Computed values

[RPBE] cubic perovskite CsCdCl3: electron effective mass = 0.25 electron masses
[r2SCAN] cubic SrTiO3, +2% (001) biaxial strain, out-of-plane dimension fixed: electron effective mass = 0.65 electron masses; vs experimental value: SrTiO3 (Pm-3m): electron mass = 1.8 mₑ (roughly, a density-of-states mass, at light doping, below 9 K, from the electronic specific heat, on Nb-doped single crystals)
[PBEsol] LiZnPO4 [I-4, no. 82], uniaxially strained by +2% along [001], zero transverse strain: electron effective mass = 0.53 electron masses
[GFN1-xTB (tight binding)] beta-Si3N4, sheared by +4.5% between the [11-20] and [1-100] axes: electron effective mass = 1.33 electron masses; vs experimental value: Si3N4 (amorphous): electron mass = 0.5 m_e (film, approximate value)
[LDA] ordered Cs0.5Li0.5S [P3m1, no. 156]: electron effective mass = 0.49 electron masses
[PBE] Sc2PbTe4 [Pnma, no. 62]: electron effective mass = 0.52 electron masses
[PBE+D3(BJ)] Ge2SiN4 [R3m, no. 160], (11-20) in-plane biaxial strain of +4.5%: electron effective mass = 0.51 electron masses
[LDA] TiSiO4 [Pnc2, no. 30]: electron effective mass = 2.22 electron masses